Within DFT (PBEsol), Ga<sub>6</sub>As<sub>3</sub>P<sub>2</sub>Sb in Cm (+3% uniaxial strain along [001]) is found to have a cell volume per atom of 23.2 Å³/atom. orthorhombic BaTiO<sub>3</sub> was studied in PET-OMat-S (machine-learned potential), where its cell volume per atom equals 13.6 Å³/atom. In the lab, BaTiO3 (Amm2) shows a volume of 12.87 Å³/atom (diffraction). Within r2SCAN meta-GGA, Cd2Hg2SeTe3 in Amm2 is found to have a cell volume per atom of 33.9 Å³/atom. Within vdW-DF2, LaCr2SiGeC in P4mm is found to have a cell volume per atom of 16.1 Å³/atom. Within PET-OMAD-S (machine-learned potential), Cd<sub>3</sub>Be<sub>2</sub>Se<sub>5</sub> in Imm2 is found to have a cell volume per atom of 23.0 Å³/atom. Within Stillinger-Weber (force field), Zn<sub>2</sub>CdHg<sub>2</sub>Se<sub>2</sub>Te<sub>3</sub> in P1 (Cm order with 46% unlike pairs) is found to have a cell volume per atom of 29.2 Å³/atom. Within MACE-MPA-0 (machine-learned potential), FeCoPd6 in P4/mmm (at 10 GPa) is found to have a cell volume per atom of 13.9 Å³/atom. Within DFT (PBEsol), Na<sub>2</sub>CuSnCl<sub>6</sub> in R3 is found to have a cell volume per atom of 23.4 Å³/atom. Within PET-OMAD-S (machine-learned potential), Au2Pb5 in R-3m (at 1 GPa) is found to have a cell volume per atom of 28.0 Å³/atom. BaPbI in R-3m was studied in r2SCAN+D3(BJ), where its cell volume per atom equals 43.7 Å³/atom. Ag<sub>7</sub>Au<sub>2</sub> in I4/mmm was studied in EAM (force field), where its cell volume per atom equals 16.9 Å³/atom. Within PET-OMAD-S (machine-learned potential), MgAl2P2 in P63/mmc is found to have a cell volume per atom of 19.3 Å³/atom. Ca<sub>2</sub>AgBiTe<sub>4</sub> in P2/m was studied in SCAN, where its cell volume per atom equals 31.3 Å³/atom. Within CHGNet 0.3.0 (machine-learned potential), Cs2NaNF6 in Fm-3m is found to have a cell volume per atom of 15.6 Å³/atom. Within HSE06 hybrid DFT, EuAgTeF in P4/nmm is found to have a cell volume per atom of 22.8 Å³/atom. CH<sub>7</sub>N<sub>7</sub>O<sub>4</sub> in Pc was studied in rVV10 (remark: doubtful: the cell isn't fully relaxed), where its cell volume per atom equals 9.1 Å³/atom. In the lab, it shows a volume of 9.59 Å³/atom (293 K, diffraction). Li2Ga2S3Te in C2 was studied in PBEsol+D3(BJ), where its cell volume per atom equals 21.2 Å³/atom. Within DFT (PBEsol), ScAlPAs in Cm is found to have a cell volume per atom of 19.9 Å³/atom. CaB<sub>2</sub>Te<sub>4</sub> in I4/m was studied in r2SCAN meta-GGA, where its cell volume per atom equals 28.5 Å³/atom. VPdS<sub>2</sub> in P-6m2 was studied in HSE06 hybrid DFT, where its cell volume per atom equals 15.6 Å³/atom. Within DFT (PBEsol), LaMnRuP<sub>2</sub> in F222 is found to have a cell volume per atom of 16.1 Å³/atom. Within r2SCAN meta-GGA, HfZr<sub>3</sub>SnO<sub>10</sub> in R3m is found to have a cell volume per atom of 10.9 Å³/atom. Li2MgSi in F-43m was studied in DFT (PBEsol), where its cell volume per atom equals 15.9 Å³/atom. CaFeNiSi<sub>2</sub> in I-4m2 (-1% biaxial strain in the (001) plane) was studied in WC, where its cell volume per atom equals 14.6 Å³/atom.